Computed values

HSE06 hybrid DFT predicts that CrMo3V8 [No. 12] (biaxial ε∥ = +0.5%, (100) plane) has an atomic volume of 13.5 Å³ per atom.
DFT (PBEsol) predicts that CuGeLu3S7 [No. 173] has a computed E_gap of 1.62 eV.
r2SCAN meta-GGA gives S2Se2Sn7Te3 [No. 12] (same cell size and shape as Pb7S2Se2Te3) an average nearest-neighbor distance ⟨dNN⟩ of 2.975 Å and an average distance from the Sn site to its 6 nearest neighbors of 3.145 Å.
Experiment gives unstrained PbS (Fm-3m) a volume of 26.06 Å³/atom (250 K, diffraction). DFT (PBEsol) predicts that PbS [Amm2] (+1.5% biaxial strain in the (001) plane) has an atomic volume of 29.3 Å³ per atom.
MS0 predicts that As2GaIn4P3 [No. 44] has a computed E_gap of 0.59 eV.
r2SCAN meta-GGA predicts that F6HgMgNa2 [No. 146] (R3 configuration, 100% heteroatomic pairs) has an atomic volume of 13.2 Å³ per atom.
PET-MAD-S 1.6 (machine-learned potential) predicts that Hf2Ti2BiSb [I4mm] has a compression modulus of 109 GPa.
GFN1-xTB (tight binding) gives Ga3AlP2As2 [Fmm2] (+1.5% biaxial strain in the (100) plane, other dimensions held) an energy difference ΔE with respect to the unstrained lattice of 4.716 meV per atom and a half-trace of the in-plane stress tensor (compression negative) of 2.150 GPa.
DFT (PBEsol) gives chromium(III) vanadate [No. 12] (same cell size and shape as NiVO4) a net magnetization of 0.50 μB per atom.
DFT (PBEsol) predicts that HfPo [No. 194] has a formation energy from the elements of -0.04 eV per atom.
DFT-LDA predicts that Al4Rh3Ru [No. 123] has a compression modulus of 229 GPa.
AM05 predicts that Ag5Pd3 [No. 10] (same cell size and shape as Ag5Cu3) has a density of electronic states g(E) within roughly 0.2 eV on either side of the Fermi level of 0.382 states/eV per atom.
EAM (force field) gives PdPt6 [R-3m] a C11 of 235.1 GPa, a C12 of 168.0 GPa, a C13 of 140.5 GPa, a C33 of 261.7 GPa and a C44 of 6.38 GPa.
PET-OMat-S (machine-learned potential) gives AsLa4Te3 [No. 166] a formation energy from the elements of -1.62 eV per atom.
SOGGA gives Lu2O5Sr2 [No. 123] (remark: doubtful: the cell is unstable against strain in DFT) a C11 of 149.7 GPa, a C12 of 163.4 GPa, a C13 of 64.54 GPa, a C33 of 133.3 GPa and a C44 of 32.47 GPa.
HSE06 hybrid DFT predicts that Ba2PbZr3O9 [C2] (+2.4% biaxial strain in the (100) plane) has a computed E_gap of 4.63 eV.